Computed values

- Ga7InSe5Te3 (P3m1, trigonal), +1.5% equibiaxial strain in (0001): HSE06+D3 computed E_gap 0.89 eV
- HfTa2W8 (C2/m, monoclinic), [001] axis strained uniaxially by -0.75%: DFT-PBEsol computed E_gap 0.00 eV
- H2PbSr3 (Cmcm, orthorhombic): rev-vdW-DF2 (remark: doubtful: the gap is so narrow that the bands may be crossed or inverted) computed E_gap 0.10 eV
- CoPt2Ni8 (C2/m), +1% biaxial strain in the (010) plane, other dimensions held: DFT-PBEsol computed E_gap 0.00 eV
- Al3Nb2Ni (P6_3/mmc, hexagonal): WC computed E_gap 0.00 eV
- Y3RuSn3Ge2 (P-62m), -1.5% uniaxial strain along [1-100]: DFT-HSE06 computed E_gap 0.00 eV
- CSe2 (Pa-3), at 1.5 GPa: DFT-HSE06 computed E_gap 2.87 eV
- Cd2FeRh4Zn (P4/mmm, tetragonal): HSE12 (remark: not the ground state) computed E_gap 0.00 eV
- Cl4OTe (I4/m, tetragonal), in the WOCl4 lattice: DFT-HSE06 computed E_gap 2.06 eV
- silver indium selenide (AgInSe2) (Pmn2_1, orthorhombic): DFT-PBEsol computed E_gap 0.00 eV [experiment: AgInSe2 (I-42d): band gap 1.2 eV (powder, optical band gap)]
- C4F2O2Tl (P-1, triclinic), [010] axis strained uniaxially by -1.5%: B3PW91 computed E_gap 4.32 eV
- chromium selenide bromide (CrSeBr) (C2/m, monoclinic), in the CrTeBr lattice: rVV10 computed E_gap 0.74 eV
- Fe2Pt5Zn (I4/mmm), spins alternating (001) planes: DFT-PBEsol computed E_gap 0.00 eV
- O11Sr4Ti4 (Amm2, orthorhombic): vdW-DF-cx computed E_gap 0.00 eV
- zirconium disulfide (ZrS2) (P6_3mc, hexagonal): rev-vdW-DF2 computed E_gap 0.88 eV [experiment: ZrS2 (phase not stated): band gap 1.7 eV (bulk)]
- zinc blende mercury sulfide: r2SCAN-L computed E_gap 0.00 eV [experiment: HgS (F-43m): optical gap 0.54 eV (film, absorption edge from transmission and reflection)]
- N2Ra (C2/c, monoclinic): DFT-HSE06 computed E_gap 0.00 eV
- GaInSTe (Ima2, orthorhombic), 6 GPa: DFT (LDA) computed E_gap 0.00 eV
- LuCuP2Se6 (P-31c): DFT (LDA) computed E_gap 0.88 eV
- SnBr2 (Pnma): DFT (LDA) computed E_gap 2.25 eV [experiment: band gap 3.5 eV (single crystal, 300 K, optical absorption)]
- CN (Pnnm, orthorhombic), 16 GPa: WC (remark: doubtful: the k-points may have missed a band edge, or a crossing of bands) computed E_gap 4.10 eV
- P4SO6 (P21/c), at 1 GPa: DFT (LDA) computed E_gap 3.00 eV
- silver niobate (AgNbO3) (R-3, rhombohedral): TASK computed E_gap 3.16 eV [experiment: AgNbO3 (phase not stated): band gap 2.9 eV]
- Pt4Si4TiZr2 (Immm, orthorhombic), [010] axis strained uniaxially by +1.2%: DFT-HSE06 computed E_gap 0.00 eV
- KLi4Rb3Te4 (I4mm, tetragonal), -1% equibiaxial strain in (001): DFT-HSE06 computed E_gap 3.11 eV
- Mo4ReS9Te (Cm), -1.6% biaxial strain in the (001) plane: HSE03 computed E_gap 0.00 eV
- AsBiTi2 (R-3m, rhombohedral): DFT (LDA) computed E_gap 0.00 eV
- HfLa2N2S2 (I4/mmm, tetragonal): DFT-PBEsol computed E_gap 0.71 eV
- Ge7HfN8O4 (Imm2, orthorhombic): DFT-HSE06 computed E_gap 1.18 eV
- magnesium sulfide (MgS) (P6_3mc, hexagonal), P63mc before relaxation: SCAN0 computed E_gap 5.67 eV
- NbSe8Ta2W (Pmm2, orthorhombic): DFT-HSE06 computed E_gap 0.00 eV
- SeTeZr (I2_12_12_1, orthorhombic), uniaxial [010] strain of +1%, laterally clamped: DFT-HSE06 computed E_gap 1.76 eV